First-principles data

We ran SG4 on Ir5Au [P4/mmm] and found that its stiffness matrix element C33 is 467.1 GPa, its stiffness matrix element C44 is 162.5 GPa, its polycrystalline Poisson's ratio ν (Hill average) is 0.291, its longitudinal sound velocity vl (polycrystalline) is 5.003 km/s, its aggregate shear-wave velocity VS is 2.716 km/s and its θD^el is 369.8 K. We ran PBEsol on CrB-type YGe (-1.6% biaxial strain in the (001) plane) and found that its lowest zone-center optical phonon frequency (negative if imaginary) is 114.2 cm⁻¹. When BaNbBiO6 [P312] is calculated with r2SCAN+D3(BJ)-ATM, the CBM effective mass is 0.54 m0. When Pb2SSe [I41/amd] (at 3 GPa) is calculated with HSE06, the unit-cell parameter a is 5.974 Å, the c-axis lattice parameter is 11.94 Å, the mass density is 8.190 g cm⁻³, the average nearest-neighbor distance ⟨dNN⟩ is 2.933 Å, the shortest S–X distance (X in the first shell) is 2.915 Å and the longest S bond length in the first coordination shell is 2.988 Å. When unstrained AgAlO2 (3-layer polytype, R-3m) is measured, the highest zone-centre phonon is 711 cm⁻¹ (powder, Raman). We ran PBEsol on AgAlO2 [Pna21] (-3.6% biaxial strain in the (001) plane, other dimensions held) (remark: without LO-TO splitting) and found that its maximum zone-center phonon frequency (no LO-TO splitting) is 898 cm⁻¹. When RbAuSe2O8 [P-1] is calculated with r2SCAN+D4, the one-third of the trace of the high-frequency dielectric tensor is 3.216 and the orientationally averaged refractive index in the long-wavelength limit is 1.793. We ran PBEsol on TaNi6Si4 [P-6m2] and found that its mean atomic volume is 12 Å³/atom. When Co2PdPtNi8 [C2/m] is calculated with PBEsol+SOC, the density of states N(E) averaged over approximately EF ± 0.4 eV is 1.431 states/eV per atom, the max. atomic spin moment ms is 1.804 μB and the magnitude of the largest atomic orbital magnetic moment is 0.096 μB. We ran r²SCAN on Cd4SbAsCl2 [I-4] and found that its heat of formation is -0.5 eV per atom. We ran HSE06 on Gd2Mn2Si5Ge [Amm2] and found that its net magnetization is 1.9 Bohr magnetons per atom. When Lu2O2Te [P-3m1] is calculated with MACE-MPA-0 (machine-learned potential), the mean atomic volume is 18 Å³/atom. We ran rev-vdW-DF2 on Li4Se3S [P3m1] and found that its mean atomic volume is 19 Å³/atom. When MnRhCoSi [F-43m] is calculated with MACE-MPA-0 (machine-learned potential), the heat of formation is -0.5 eV per atom. We ran HSEsol on Y2Ir2Cu [Immm] and found that its mean atomic volume is 19 Å³/atom. When CaRhN [P42/mmc] is calculated with AM05, the density of states N(E) averaged over approximately EF ± 0.4 eV is 0.449 states/eV per atom. We ran MACE-MPA-0 (machine-learned potential) on LaNbAl4 [F-43m] and found that its arithmetic mean of the Voigt and Reuss shear moduli is 57.74 GPa, its Young's modulus E in the Hill approximation is 145.8 GPa, its stiffness matrix element C11 is 173.5 GPa, its stiffness matrix element C12 is 66.80 GPa, its stiffness matrix element C44 is 60.86 GPa and its polycrystalline Poisson's ratio ν (Hill average) is 0.263. We ran vdW-DF3-opt1 on Si2CGe [P3m1] (+1.6% biaxial strain in the (0001) plane) and found that its density of states N(E) averaged over approximately EF ± 0.2 eV is 0.199 states/eV per atom, its average vF is 4.358 10⁵ m/s, its elastic strain energy is 5.060 meV/atom and its mean in-plane normal stress in the tension-positive convention is 3.409 GPa. When perovskite KZnF3 [Pm-3m] (-1.5% biaxial strain in the (001) plane) is calculated with r²SCAN, the calculated VBM–CBM gap is 4.5 eV. We ran PBEsol on TaTi3Si2Ge2 [Pm] and found that its θD^el is 450.0 K. We ran mTASK on Cd5SSeTe3 [R3m] (+0.8% uniaxial strain along [0001]) and found that its calculated VBM–CBM gap is 1.5 eV. When Cu6SnWSe8 [F-43m] is calculated with r²SCAN, the directionally averaged hole effective mass (harmonic mean) is 0.262 m0. When Ba2SnBiO6 [Fm-3m] is calculated with vdW-DF-cx, the heat of formation is -2.2 eV per atom. We ran SevenNet-0 (machine-learned potential) on BaCaBeSb2 [Cmc21] (remark: without LO-TO splitting) and found that its maximum zone-center phonon frequency (no LO-TO splitting) is 326 cm⁻¹. We ran AM05 on RbKHgTe [F-43m] and found that its stiffness matrix element C44 is 13.97 GPa, its polycrystalline Poisson's ratio ν (Hill average) is 0.257, its longitudinal sound velocity vl (polycrystalline) is 2.480 km/s, its aggregate shear-wave velocity VS is 1.418 km/s and its θD^el is 141.5 K. We ran PBEsol on ZrNiCuAl [F-43m] and found that its stiffness matrix element C44 is 62.76 GPa, its polycrystalline Poisson's ratio ν (Hill average) is 0.350, its longitudinal sound velocity vl (polycrystalline) is 5.655 km/s, its aggregate shear-wave velocity VS is 2.717 km/s and its θD^el is 375.1 K. We ran PBEsol on BiO2 [C2/c] (+2% uniaxial strain along [001]) and found that its elastic strain energy is 1.584 meV/atom and its uniaxial tensile stress (negative in compression) is 1.642 GPa. When CrPd3 [Pm-3m] (on the lattice of CrRh3) is calculated with r²SCAN, the density of states N(E) averaged over approximately EF ± 0.2 eV is 1.218 states/eV per atom, the average vF is 2.794 10⁵ m/s, the spin polarisation of the electronic states near the Fermi level is 52.04 % and the max. atomic spin moment ms is 3.181 μB. We ran r²SCAN on SrPbAlTaO6 [F-43m] and found that its lattice thermal conductivity at 300 K, averaged over x, y and z is 4.403 W/(m K) and its Tr(κL)/3 at 300 K with zero isotopic mass variance is 4.409 W/(m K). We ran SCAN+rVV10 on Li4SrP2 [R-3m] (remark: doubtful: the cell isn't fully relaxed) and found that its heat of formation is -1.0 eV per atom. When NbPt [P4/nmm] is calculated with PBEsol, the mean atomic volume is 16 Å³/atom. When BeCdO2 [I-42d] (at 6 GPa) is calculated with r²SCAN, the low-frequency dielectric constant is 11. When Ba5MgS6 [C2/m] is calculated with HSE06, the calculated minimum direct band gap is 3.299 eV.